Simulation summary

PBEsol run on Lu2InGaSe6 [#187], pressurized to 1.5 GPa finished: (V − V0)/V0 = -2.229 %
PBEsol run on YScAlN3 [Imm2] finished: volumetric mass density = 4.912 g/cm3, average distance from each atom to its closest neighbor = 2.152 Å, unit cell dimension a = 3.141 Å, b-axis lattice constant = 4.626 Å, unit-cell parameter c = 9.439 Å, avg. NN distance at the Al site (6 neighbors) = 2.188 Å
PBE run on BeSc2P2S [#187] finished: me* = 0.62 m₀
HSE06@PBE run on PbHgS2 [#156] finished: calculated smallest direct gap = 1.681 eV
PET-OMat-S (machine-learned potential) run on TaNbC [P3m1] finished: bulk modulus B = 220 GPa
PBEsol run on platinum diselenide [#205], pressurized to 3 GPa finished: average volume per atom = 19 Å^3/atom [measured: PtSe2 (P-3m1) at ambient pressure: volume = 20.18 Å³/atom (diffraction)]
CHGNet 0.3.0 (machine-learned potential) run on IGZO [#160], under biaxial strain of -1% in the (0001) plane finished: energy difference ΔE with respect to the unstrained lattice = 1.644 meV per atom, mean in-plane stress σ∥ (positive = tensile) = -2.128 GPa
r2SCAN run on CaIn2C2 [#10] (remark: doubtful) finished: average distance from each atom to its closest neighbor = 2.274 Å
rSCAN run on W2Ti [#139] finished: average volume per atom = 16 Å^3/atom
PBEsol run on KLaSn2O6 [#38], under biaxial strain of +1% in the (010) plane (remark: doubtful) finished: hole eff. mass (directional harmonic avg.) = 2.012 m₀
PET-MAD-S 1.6 (machine-learned potential) run on In2AlNAs2 [#156] finished: average volume per atom = 22 Å^3/atom
PBE run on HfZr4C2N3 [#166] finished: DOS within ~0.2 eV of EF = 0.246 states/eV per atom
PET-OMat-S (machine-learned potential) run on Al2Sc2InN5 [#12] finished: average volume per atom = 11 Å^3/atom
rev-vdW-DF2 run on ZrTaNb2N4 [#187] finished: calculated energy band gap = 0.0 eV
RPBE run on Pb2SbNbO6 [#38] finished: hole eff. mass (directional harmonic avg.) = 0.478 m₀
PBEsol run on PZT 60/40 [#8], [100] axis strained uniaxially by +2% finished: unit cell dimension a = 17.58 Å, b-axis lattice constant = 5.700 Å, unit-cell parameter c = 7.136 Å, volumetric mass density = 8.000 g/cm3, average distance from each atom to its closest neighbor = 2.051 Å, shortest Pb–neighbor distance in the first coordination shell = 2.409 Å
PBEsol run on ReMoO6 [P4/mmm] finished: average volume per atom = 13 Å^3/atom
PBE+D3(BJ) run on ScB3N4 [#187] finished: formation energy per atom = 0.2 eV/atom
LDA run on Ti3Nb2N5 [#166], shear strain of +3.6% between the [11-20] and [0001] directions finished: average distance from each atom to its closest neighbor = 2.077 Å, shortest Nb–neighbor distance in the first coordination shell = 2.145 Å, maximum first-shell bond length around niobium = 2.208 Å
LDA run on FeCo3Pd2 [#156] finished: DOS within ~0.4 eV of EF = 1.144 states/eV per atom, spin polarization around the Fermi energy = -34.04 %, highest spin magnetic moment among all atomic sites = 2.743 μ_B
PBEsol run on In2AlAsSb2 [#156], under biaxial strain of +1% in the (0001) plane finished: softest optical mode frequency at q = 0 (negative if unstable) = 36.94 cm⁻¹
r²SCAN+D3(BJ) run on HfTi4S3Se7 [#156], +2.4% biaxial (0001) strain at constant perpendicular cell length finished: average distance from each atom to its closest neighbor = 2.540 Å, shortest Ti–neighbor distance in the first coordination shell = 2.446 Å, maximum first-shell bond length around titanium = 2.597 Å
PBEsol run on Cs [Fm-3m] (remark: doubtful) finished: average volume per atom = 110 Å^3/atom [measured: Cs (Im-3m): volume = 111.66 Å³/atom (78 K, diffraction)]
PBE run on HfVO4 [#4], under biaxial strain of +1% in the (010) plane finished: unit cell dimension a = 5.652 Å, b-axis lattice constant = 4.701 Å, unit-cell parameter c = 5.689 Å, volumetric mass density = 7.037 g/cm3, average distance from each atom to its closest neighbor = 1.916 Å, shortest V–neighbor distance in the first coordination shell = 1.818 Å
LDA run on AlB3N4 [#25] finished: calculated smallest direct gap = 2.586 eV
PBE run on Sr2MgReO6 [#225], pressurized to 10 GPa (remark: doubtful) finished: highest spin magnetic moment among all atomic sites = 0.660 μ_B
LDA run on HfSnO4 [Cmmm] finished: softest optical mode frequency at q = 0 (negative if unstable) = 116.6 cm⁻¹, average high-frequency dielectric constant = 4.574
LDA run on Mg3CdO4 [Cm] finished: formation energy per atom = -2.6 eV/atom
RPBE run on GeSn5 [#156], [0001] axis strained uniaxially by -4.5% finished: average volume per atom = 35 Å^3/atom
PBE run on PdCoSi2 [#11] finished: avg. NN distance at the Co site (10 neighbors) = 2.533 Å
PBE+D3(BJ) run on antimony telluride [#62], [001] axis strained uniaxially by -2.4% (remark: doubtful: the gap is so narrow that the bands may be inverted) finished: me* = 0.08 m₀
PBEsol run on TiNbN2 [#25], constrained to the TiWN2 lattice finished: transverse wave speed cT in a polycrystalline solid = 5.333 km s⁻¹, ΘD (elastic) = 826.9 K